DFT results

[MACE-MPA-0 (machine-learned potential)] Ir4Pd3Au3 (space group Pmmn), 2 + 2 superlattice: Hill-averaged shear modulus G_H = 64.36 GPa, polycrystalline Young's modulus (Hill) = 174.2 GPa
[MACE-MPA-0 (machine-learned potential)] HfZrTi2N4 (space group P2/m), 2 + 2 superlattice: Hill-averaged shear modulus G_H = 126.8 GPa, polycrystalline Young's modulus (Hill) = 325.2 GPa, Poisson's ratio (Voigt–Reuss–Hill average) = 0.282, longitudinal sound velocity v_l (polycrystalline) = 7.209 km/s, aggregate shear-wave velocity V_S = 3.974 km/s, θ_D from elastic constants = 594.8 K
[Stillinger-Weber (force field)] ZnHgS2 (space group Pmn2_1): Hill-averaged shear modulus G_H = 27.05 GPa, polycrystalline Young's modulus (Hill) = 73.06 GPa, highest zone-center phonon frequency of the computed cell = 452.9 cm-1
[PET-MAD-S 1.6 (machine-learned potential)] BaSrZn2N2F2 (space group P4mm), superlattice period 1 + 1: Hill-averaged shear modulus G_H = 26.14 GPa, polycrystalline Young's modulus (Hill) = 70.75 GPa, highest zone-center phonon frequency of the computed cell = 433.0 cm-1, Poisson's ratio (Voigt–Reuss–Hill average) = 0.354, longitudinal sound velocity v_l (polycrystalline) = 4.470 km/s, aggregate shear-wave velocity V_S = 2.127 km/s
[PET-OMAD-S (machine-learned potential)] TaNbPSbS2 (space group Pm), 2 + 2 superlattice: Hill-averaged shear modulus G_H = 51.36 GPa, polycrystalline Young's modulus (Hill) = 129.4 GPa, Poisson's ratio (Voigt–Reuss–Hill average) = 0.260, longitudinal sound velocity v_l (polycrystalline) = 4.661 km/s, aggregate shear-wave velocity V_S = 2.656 km/s, θ_D from elastic constants = 331.4 K
[PET-OMat-S (machine-learned potential)] Mg6SSe5 (space group Cm): Hill-averaged shear modulus G_H = 15.37 GPa, polycrystalline Young's modulus (Hill) = 41.47 GPa, highest zone-center phonon frequency of the computed cell = 306.8 cm-1, Poisson's ratio (Voigt–Reuss–Hill average) = 0.349, longitudinal sound velocity v_l (polycrystalline) = 4.691 km/s, aggregate shear-wave velocity V_S = 2.258 km/s
[PET-OMat-S (machine-learned potential)] Eu4SeSTe2 (space group P4/mmm), superlattice period 1 + 1: Hill-averaged shear modulus G_H = 26.37 GPa, polycrystalline Young's modulus (Hill) = 64.01 GPa, elastic stiffness constant C11 = 71.55 GPa, elastic stiffness constant C12 = 33.48 GPa, elastic stiffness constant C13 = 6.91 GPa, elastic stiffness constant C33 = 97.86 GPa
[GFN1-xTB (tight binding)] WS2 (space group P6_3/mmc): Hill-averaged shear modulus G_H = 36.84 GPa, polycrystalline Young's modulus (Hill) = 92.55 GPa, elastic stiffness constant C11 = 204.8 GPa, elastic stiffness constant C12 = 40.00 GPa, elastic stiffness constant C13 = 15.20 GPa, elastic stiffness constant C33 = 81.91 GPa [experimental value: WS2 (P63/mmc): Young's modulus = 302.4 GPa (monolayer)]
[PET-OMat-S (machine-learned potential)] MnCoPt3Ni3 (space group Pmmm), superlattice period 2 + 2: Hill-averaged shear modulus G_H = 91.22 GPa, polycrystalline Young's modulus (Hill) = 232.9 GPa
[MACE-MPA-0 (machine-learned potential)] InBAl2Sb2P2 (space group Pmm2): Hill-averaged shear modulus G_H = 26.03 GPa, polycrystalline Young's modulus (Hill) = 69.56 GPa
[MACE-MPA-0 (machine-learned potential)] GaSbSe3 (space group Cc): Hill-averaged shear modulus G_H = 8.95 GPa, polycrystalline Young's modulus (Hill) = 23.09 GPa, highest zone-center phonon frequency of the computed cell = 226.0 cm-1, Poisson's ratio (Voigt–Reuss–Hill average) = 0.290, longitudinal sound velocity v_l (polycrystalline) = 2.527 km/s, aggregate shear-wave velocity V_S = 1.373 km/s
[PBE] tetragonal rutile SnO2: Hill-averaged shear modulus G_H = 86.18 GPa, polycrystalline Young's modulus (Hill) = 222.2 GPa, elastic stiffness constant C11 = 214.6 GPa, elastic stiffness constant C12 = 143.8 GPa, elastic stiffness constant C13 = 129.8 GPa, elastic stiffness constant C33 = 384.0 GPa [experimental value: shear modulus = 98 GPa (polycrystal, 293 K), Young's modulus = 263 GPa (298 K), C11 = 261.7 GPa (single crystal), C12 = 177.2 GPa (cassiterite (rutile structure), 298 K), C13 = 155.5 GPa (single crystal), C33 = 449.6 GPa (single crystal)]